Computed values

When monoclinic SnSi6C3 in Cm (+1.8% shear strain between [100] and [010]) is calculated with r2SCAN, the DOS near EF (about ±0.2 eV) is 0.195 states/eV per atom, the strain energy per atom is 0.924 meV per atom and the shear component of the stress tensor is 1.178 GPa.

When cubic RuSi2 in Fm-3m (on the lattice of NiSi2) is calculated with PET-OMat-S (machine-learned potential), the Hill shear modulus is 20.69 GPa, the VRH-averaged elastic modulus E is 60.59 GPa, the elastic modulus C11 is 309.7 GPa, the elastic modulus C12 is 266.7 GPa and the elastic modulus C44 is 20.18 GPa.

We ran GW (G0W0 from PBE) on rhombohedral Zr2Fe2AsI in R3m (at 5 GPa) and found that its calculated lowest direct bandgap is 0.514 eV.

When monoclinic AlGa3O6 in Cm is calculated with PBEsol, the calculated energy gap is 2.71 eV. In experiments on Al0.5Ga1.5O3 (alloy, monoclinic beta, C2/m), the band gap is 5.15 eV (film, XPS energy loss onset).

We ran PBE on rhombohedral Fe4PtNi2 in R-3m (on the lattice of Fe4CoNi2) and found that its ⟨dNN⟩ is 2.358 Å and its average Pt-site bond length (8 nearest neighbors) is 2.518 Å.

When cubic CsLiWO4 (lithium cesium tungstate) in F-43m is calculated with SevenNet-l3i5 (machine-learned potential) (remark: without LO-TO splitting), the highest optical phonon frequency at Γ is 923 cm^-1.

When SnGe5N8 in Pm (-2.4% biaxial strain in the (001) plane) is calculated with PBEsol, the strain energy per atom is 13.19 meV per atom and the average in-plane normal stress (+ tensile, − compressive) is -6.780 GPa.

We ran PBEsol on orthorhombic Sc2InGaN4 in Pmm2 and found that its softest optical mode frequency at q = 0 (negative if unstable) is -37.77 cm^-1, its one-third of the trace of the high-frequency dielectric tensor is 9.299 and its long-wavelength index of refraction (isotropic average) is 3.049.

When cubic W2Ni in Fm-3m is calculated with LDA, the volume is 15.2 Å^3/atom.

When trigonal Zn2SSe in P3m1 (+1% uniaxial strain along [11-20]) is calculated with SevenNet-0 (machine-learned potential), the softest optical mode frequency at q = 0 (negative if unstable) is 67.56 cm^-1.

When tetragonal CaLiBi in P4/nmm is calculated with PBEsol, the K0 is 35 GPa.

When orthorhombic In8SeS4Te3 in Cmm2 is calculated with PBEsol, the cell length a is 6.765 Å, the length of lattice vector b is 11.42 Å, the c-axis lattice parameter is 11.21 Å, the crystal density is 5.783 g/cm3, the ⟨dNN⟩ is 2.763 Å and the shortest In–neighbor distance in the first coordination shell is 2.499 Å.

We ran PBEsol on B2 RuAl in Pm-3m (-1.6% uniaxial strain along [001]) and found that its DOS near EF (about ±0.2 eV) is 0.768 states/eV per atom, its ⟨vF⟩ is 5.706 10⁵ m/s, its strain energy per atom is 2.679 meV per atom and its tension-positive uniaxial stress is -4.069 GPa.

We ran PBE+D4 on cubic CsLi2Sb in Fm-3m and found that its heat of formation is -0.30 eV per atom.

We ran PBEsol on In5P4As in R3m and found that its heat of formation is -0.20 eV per atom.

We ran RPBE on a sheet of LaOBiS2 and found that its electron affinity is 4.29 eV.

We ran PBE+D3(BJ) on trigonal Sn3SSe4Te in P3m1 and found that its volume is 25.9 Å^3/atom.

When monoclinic ZrTiO4 (zirconium titanate) in P2_1 (+3% uniaxial strain along [010], other dimensions held) is calculated with PET-OMat-S (machine-learned potential), the strain energy per atom is 9.389 meV per atom and the tension-positive uniaxial stress is 8.677 GPa.

When trigonal InGa3Te4 in P3m1 (-0.8% biaxial strain in the (0001) plane) is calculated with LDA, the calculated energy gap is 0.15 eV.

When monoclinic Ge2Si3 in C2/m (+2.4% biaxial strain in the (001) plane) is calculated with PET-OMAD-S (machine-learned potential), the strain energy per atom is 9.880 meV per atom and the average in-plane normal stress (+ tensile, − compressive) is 3.055 GPa.

When PbTiO3 in Imma is calculated with r2SCAN, the volume is 12.2 Å^3/atom. Experimentally, PbTiO3 (P4mm) has a volume of 12.67 Å³/atom (158 K, diffraction).

When trigonal S (elemental sulfur) in P3_121 is calculated with PBE, the conduction-band effective mass is 1.40 m0.

We ran LDA on Li7Mn4RhO12 in C2 and found that its maximum site-projected spin moment is 3.401 μ_B.

When monoclinic Cu4In3AlO8 in P2/m (-0.5% uniaxial strain along [001]) is calculated with PBEsol (remark: doubtful), the directionally averaged hole effective mass (harmonic mean) is 3.163 m0.